formula & symmetry & case & theory & remark & result & measured \\
\hline
CaMnSbO6 & P-31c, #163 & at 600 K & r²SCAN+U & metallic, and in good metals electrons carry most of the heat; the lattice part leaves out scattering by electrons, so may be too high & lattice thermal conductivity 2.4 W m-1 K-1; isotopically pure lattice thermal conductivity 2.4 W m-1 K-1; lattice contribution to the thermal conductivity with 100 nm grains 2.1 W m-1 K-1; lattice thermal diffusivity (D_lat) 0.80 mm²/s; isochoric heat capacity Cv 3.07 MJ/(m³ K); anharmonic linewidth/frequency (heat-capacity-weighted, %) 3.9 & - \\
CdC5ONH5Cl2 & C2/c, #15 & - & r²SCAN+rVV10 & without LO-TO splitting & highest optical phonon frequency at Γ 3483 cm^-1 & - \\
Na2CrO4 & Cmcm, #63 & - & HSE06 & - & ε_inf 2.69; index of refraction (n) 1.64; birefringence Δn 0.013; optical reflectivity at photon energies below E_g 0.059; electronic polarizability 8.14 Å³ per formula unit & refractive index = 1.765 (powder, at 589 nm, least principal value, grain immersion in white light) \\
monoclinic PbSeO4 & - & - & r2SCAN & - & wavenumber of the most intense infrared band 799 cm^-1; intensity of the strongest IR band 557 km/mol; combined IR intensity of all vibrational modes 3465 km/mol; maximum polar-mode LO frequency ω_LO 921 cm^-1 & - \\
B-Ta2O5 & - & at 300 K & r2SCAN & - & lattice thermal conductivity (κ_l) along [100] 7.0 W m-1 K-1; κ_ph ∥ b 9.8 W m-1 K-1; lattice thermal conductivity along the c axis 11 W m-1 K-1 & Ta2O5 (phase not stated): thermal conductivity = 0.12 W/(m K) (cross-plane, 0.5-2.0 um sputtered film on silicon), thermal conductivity = 0.2 W/(m K) (thin film coating, photothermal displacement) \\
La2AgS4 & P2_1/c, #14 & - & r2SCAN & - & rms atomic displacement of silver per Cartesian direction at 298 K 0.158 Å; rms atomic displacement of lanthanum per Cartesian direction at 298 K 0.098 Å; rms atomic displacement of sulfur per Cartesian direction at 298 K 0.109 Å & - \\
Cd2Ge2AsP3 & C2, #5 & - & r2SCAN & - & Kurtz–Perry effective second-harmonic generation coefficient d_KP 135 pm/V; maximum SHG coefficient d for parallel pump and harmonic polarizations 186 pm/V; Miller's rule coefficient Δ 0.115 pm/V & - \\
Ta3S2 & Aem2 & holes & r²SCAN with spin–orbit coupling & The undoped crystal's own electrons and holes change the coefficient by 10 μV/K or more up to 10²⁰ per cm³ at 300 K, up to 10²⁰ at 600 K and up to 10²¹ at 900 K, and the second set's often at heavier doping and lower temperature too. Those values hang on the overlap, and on giving electrons and holes the same relaxation time. r2SCAN can close a real gap. HSE06 gives these bands no gap & thermoelectric power (TEP) at 600 K with doping of 1e+18 per cubic centimetre 8 uV/K; thermoelectric power (TEP) at 600 K with doping of 1e+19 per cubic centimetre 10 uV/K; thermoelectric power (TEP) at 600 K with doping of 1e+20 per cubic centimetre 36 uV/K; thermoelectric power (TEP) at 600 K with doping of 1e+21 per cubic centimetre 62 uV/K & - \\
MgHgO2 & C2/c & - & r2SCAN & - & rms atomic displacement of magnesium per Cartesian direction at 0 K 0.052 Å; rms atomic displacement of mercury per Cartesian direction at 0 K 0.032 Å; rms atomic displacement of oxygen per Cartesian direction at 0 K 0.056 Å & - \\
GaPSe2S2 & P1 & - & r²SCAN+rVV10 and r²SCAN & - & k²_max (thickness-shear mode) 0.7 %; largest thin-film piezoelectric coefficient e_31,f 0.17 C/m2; maximum energy harvesting figure of merit 0.34 GPa & - \\
hexagonal antiperovskite Ba3SbN & - & at 300 K & r²SCAN+rVV10 & - & cubic anharmonic force as a percentage of the harmonic force at classical thermal displacements 17; percent of heat-carrying phonon scattering due to four-phonon processes 14; coherence contribution to lattice thermal conductivity in percent 9 & - \\
BaCu(SeO3)2 & C2/c, #15 & at 300 K & r2SCAN & - & median v_g (heat carriers, highest-κ direction) 1.6 km/s; median lifetime of heat-carrying phonons along the direction of highest thermal conductivity 1.4 ps & - \\
HfNb3(PO4)6 & R3, #146 & - & r2SCAN & has imaginary modes; may be too low, without LO-TO splitting & max. phonon frequency 1258 cm^-1 & - \\
CaCu2SiS4 & I-42m, #121 & - & r2SCAN & - & dν/dP of the highest-wavenumber mode 10.0 cm-1/GPa; Grueneisen coefficient of the highest-lying vibrational mode 1.13; minimum of −∂ln ω_i/∂ln V over modes with ω_i ≥ 50 cm-1 -1.6; K 58 GPa & - \\
RbHoS2 & R-3m, #166 & - & HSE06 & - & ε_inf 4.36; index of refraction (n) 2.09; birefringence Δn 0.187; optical reflectivity at photon energies below E_g 0.124; electronic polarizability 13.4 Å³ per formula unit & - \\
CaO & P6_3/mmc, #194 & at 300 K & r2SCAN & - & upper cut-off frequency enclosing 50% of the integrated spectral thermal conductivity κ(ω) 146 cm^-1; upper cut-off frequency enclosing 90% of the integrated spectral thermal conductivity κ(ω) 262 cm^-1 & - \\